DFT results

compound, space group, theory, result, measured
FeKO6Pb2, "Pm, No. 6", r2SCAN+U, highest magnetic moment on any atom 3.99 Bohr magnetons; volume magnetization μ_0M 0.00 T; min(E_non-FM) − E_FM -2 meV per magnetic atom, -
Ba2Li2O6Te, "R-3m, No. 166", HSE06 hybrid DFT, theoretical minimum direct band gap 4.75 eV; calculated density 5.71 g/cm³, -
CrISe, "F-43m, No. 216", r2SCAN meta-GGA, magnetic moment 1.00 μB/atom, -
FeNbO6Ti, "P42nm, No. 102", r2SCAN+U, ΔE_f -2.73 eV atom⁻¹, -
Br3RbSc, "P63/mmc, No. 194", r2SCAN+rVV10, volume 30.8 Å³/atom, -
Bi2GaInO6, "Cm, No. 8", HSE06 hybrid DFT, theoretical band gap 3.16 eV, -
Cs4O4Pb, "P-1, No. 2", r2SCAN meta-GGA, volume 26.8 Å³/atom, Cs4O4Pb (P21/c): volume = 26.64 Å³/atom (diffraction)
LiMoS2, "P-1, No. 2", r2SCAN+rVV10, magnetic moment 0.00 μB/atom, -
barite-type CaSO4, Pnma, r2SCAN meta-GGA, ΔE_f -2.35 eV atom⁻¹, CaSO4 (Cmcm): formation enthalpy = -1432.7 kJ/mol (298 K)
BaLi2S4Sn, "I-42m, No. 121", r2SCAN meta-GGA, calculated density 3.45 g/cm³; energy relative to competing phases -38 meV per atom; cohesive energy per atom 3.99 eV atom⁻¹, "density = 3.52 g/cm³ (tetragonal, calculated from X-ray cell)"
Cd2N9O3Re6, "R3, No. 146", r2SCAN meta-GGA, calculated density 10.03 g/cm³; energy relative to competing phases 108 meV per atom; cohesive energy per atom 5.26 eV atom⁻¹; DOS at E_F 0.30 per eV per atom, -
Bi2Cs2LiLu, "P-4m2, No. 115", r2SCAN meta-GGA, magnetic moment 0.00 μB/atom, -
CrO4Y, "I41/a, No. 88", r2SCAN meta-GGA, ΔE_f -2.83 eV atom⁻¹, -
K4PtO4, C2/m, r2SCAN meta-GGA, volume 18.7 Å³/atom, -
Ac3Fe4LaO12, "R32, No. 155", r2SCAN+U, calculated density 8.16 g/cm³; energy relative to competing phases 3 meV per atom, -
EuCuSb, P63/mmc, r2SCAN meta-GGA, magnetic moment 2.34 μB/atom, "saturation moment per atom = 2.067 μB (hexagonal ABC-type layered, single crystal, 2 K, magnetisation)"
Ni2RuSe6, "P21/c, No. 14", r2SCAN meta-GGA, calculated density 6.89 g/cm³; energy relative to competing phases 13 meV per atom; cohesive energy per atom 3.80 eV atom⁻¹, -
La2NaO6Ru, "P21/c, No. 14", r2SCAN+rVV10, theoretical band gap 1.40 eV, -
AsBe2Ca2P3, "Pm, No. 6", r2SCAN meta-GGA, calculated density 3.13 g/cm³; energy relative to competing phases 50 meV per atom; cohesive energy per atom 3.94 eV atom⁻¹, -
Ca3LiO6Os, "R-3c, No. 167", r2SCAN meta-GGA, ΔE_f -2.52 eV atom⁻¹, -
Fe2O5Sr3, "Immm, No. 71", r2SCAN+U, ΔE_f -2.46 eV atom⁻¹, -
Bi2Gd6Os, "P-62m, No. 189", r2SCAN+rVV10, volume 28.2 Å³/atom, -
Cl2CuO2Pb2, "I4/mmm, No. 139", r2SCAN+rVV10, ΔE_f -1.22 eV atom⁻¹, -
CdMgSn, "P63mc, No. 186", r2SCAN meta-GGA, calculated density 5.74 g/cm³; energy relative to competing phases 96 meV per atom; cohesive energy per atom 2.05 eV atom⁻¹; DOS at E_F 0.23 per eV per atom, -